DFT results

With HSE06, we obtain for Fe₂Ir₂CaSrSi₄ (C222) an enthalpy of formation of -0.4 eV atom⁻¹.
With LDA, we obtain for intermetallic WRuIr₂ (I4̄m2) (remark: doubtful: it includes the strain energy of another functional's geometry) an enthalpy of formation of -0.2 eV atom⁻¹.
Calculations on intermetallic Cr₂Pt₄NiPd (I4/mmm) with SevenNet-l3i5 (machine-learned potential) yield an enthalpy of formation of -0.2 eV atom⁻¹.
Calculations on Ti₄WV₃C₄ (titanium tungsten vanadium carbide) (R3m) with GGA-PBEsol yield an enthalpy of formation of -0.5 eV atom⁻¹.
With r²SCAN, we obtain for Mo₂GaC (molybdenum gallium carbide) (P6̄m2) an enthalpy of formation of -0.1 eV atom⁻¹.
Calculations on ordered W₀.₆Mo₀.₄C (P6̄m2) with r2SCAN-L yield an enthalpy of formation of -0.2 eV atom⁻¹.
Calculations on Mn2ZnGaGe2 (Cmcm) with HSE06 (remark: doubtful) yield an enthalpy of formation of 0.0 eV atom⁻¹.
Calculations on cadmium thiogallate (Ga₂CdS₄) with r2SCAN+rVV10 (remark: doubtful: it includes the strain energy of another functional's geometry) yield an enthalpy of formation of -0.9 eV atom⁻¹.
Calculations on Hf₂InN (hafnium indium nitride) (P6₃/mmc) with r2SCAN+SOC yield an enthalpy of formation of -1.1 eV atom⁻¹.
Calculations on Lu6WS12 (R-3) with HSE06 (remark: doubtful: it includes the strain energy of another functional's geometry) yield an enthalpy of formation of -1.7 eV atom⁻¹.
With r²SCAN, we obtain for Sn₄Sr₂Sb₃As (Cm) an enthalpy of formation of -0.5 eV atom⁻¹.
Calculations on MgAg₂SnSe₄ (magnesium silver tin selenide) (I4̄2m) with r2SCAN+rVV10 (remark: doubtful: it includes the strain energy of another functional's geometry) yield an enthalpy of formation of -0.5 eV atom⁻¹.
Calculations on TiCo4Ag3 (I4/mmm) with PET-OMat-S (machine-learned potential) yield an enthalpy of formation of 0.3 eV atom⁻¹.
With HSE06, we obtain for Al2Ni3As (R-3m) (remark: doubtful: it includes the strain energy of another functional's geometry) an enthalpy of formation of -0.4 eV atom⁻¹.
Calculations on intermetallic WNb₂Al (P4/mmm) with r²SCAN yield an enthalpy of formation of -0.1 eV atom⁻¹.
With WC, we obtain for HgCd₃SSe₃ (Pm) (remark: doubtful: it includes the strain energy of another functional's geometry) an enthalpy of formation of -0.5 eV atom⁻¹.
Calculations on Sr₃NiO₄ (strontium nickel oxide) (R3̄c) with r2SCAN+rVV10 yield an enthalpy of formation of -2.5 eV atom⁻¹.
Calculations on Mg₂Cd₂SeS₃ (C2) with LDA (remark: doubtful: it includes the strain energy of another functional's geometry) yield an enthalpy of formation of -1.0 eV atom⁻¹.
Calculations on Ba₃GeN (Pm3̄m) with vdW-DF-cx (remark: doubtful: it includes the strain energy of another functional's geometry) yield an enthalpy of formation of -0.5 eV atom⁻¹.
With r²SCAN, we obtain for intermetallic Nb₄V₃WAl₄ (P2/m) an enthalpy of formation of -0.2 eV atom⁻¹.
With r²SCAN, we obtain for Ge₂TeSe₆ (C2/m) (remark: doubtful: it includes the strain energy of another functional's geometry) an enthalpy of formation of -0.1 eV atom⁻¹.
Calculations on WTeCl₄ (P1̄) with LDA (remark: doubtful: it includes the strain energy of another functional's geometry) yield an enthalpy of formation of -0.8 eV atom⁻¹.
Calculations on Cu₃AlS₄ (copper aluminum sulfide) (I4̄2m) with r²SCAN yield an enthalpy of formation of -0.6 eV atom⁻¹.
With r2SCAN+D4, we obtain for Ca₆Mg₂N (calcium magnesium nitride) (Fm3̄m) (remark: doubtful: it includes the strain energy of another functional's geometry) an enthalpy of formation of -0.3 eV atom⁻¹.
Calculations on KTaO₃ (potassium tantalum oxide) (Cmmm) with GGA-PBEsol yield an enthalpy of formation of -2.7 eV atom⁻¹. In the lab, KTaO3 (perovskite, Pm-3m) shows a formation enthalpy of -1408 kJ/mol, or -2.919 eV/atom (powder, calorimetry).
Calculations on FeNi₂MgN (iron nickel magnesium nitride) (P4/mmm) with SevenNet-l3i5 (machine-learned potential) yield an enthalpy of formation of -0.2 eV atom⁻¹.
With SCAN, we obtain for SrRaSeTe (R3m) an enthalpy of formation of -2.1 eV atom⁻¹.
Calculations on intermetallic MoCu₃Al₂ (P4/mmm) with rSCAN (remark: doubtful: it includes the strain energy of another functional's geometry) yield an enthalpy of formation of -0.1 eV atom⁻¹.
Calculations on WO₃ (tungsten oxide) (Pbcm) with GGA-PBEsol yield an enthalpy of formation of -2.2 eV atom⁻¹. Experiment gives WO3 (P21/c) a formation enthalpy of -842.9 kJ/mol.
Calculations on Sc₂Br₄ICl (Cm) with LDA yield an enthalpy of formation of -2.1 eV atom⁻¹.
Calculations on Ga2GeTe (I-42d) with optPBE-vdW yield an enthalpy of formation of -0.2 eV atom⁻¹.
With PET-OMAD-S (machine-learned potential), we obtain for Mg₂HgS₂Se (R3m) an enthalpy of formation of -1.0 eV atom⁻¹.